DFT results

When orthorhombic K2S3 (Cmc2_1, orthorhombic) (+1.5% biaxial strain in the (001) plane) is calculated with PBEsol, the lattice parameter along the a axis is 7.271 angstrom, the length of lattice vector b is 10.15 angstrom, the lattice parameter c is 7.210 angstrom, the mass density is 2.176 g/cm3, the ⟨dNN⟩ is 2.512 angstrom and the smallest first-neighbour distance of potassium is 3.109 angstrom. In the lab, K2S3 (Cmc21) shows a = 7.309, b = 9.914, c = 7.473 Å (diffraction, on the paper's own axes). In the lab, unstrained K2S3 (Cmc21) shows a density of 2.14 g/cm³.
When trigonal RuMoN2 (P3m1, trigonal) (at 15 GPa) is calculated with r2SCAN, the lattice parameter along the a axis is 2.844 angstrom, the lattice parameter c is 11.07 angstrom, the mass density is 9.637 g/cm3, the ⟨dNN⟩ is 2.060 angstrom, the smallest first-neighbour distance of nitrogen is 1.955 angstrom and the longest N bond length in the first coordination shell is 2.256 angstrom.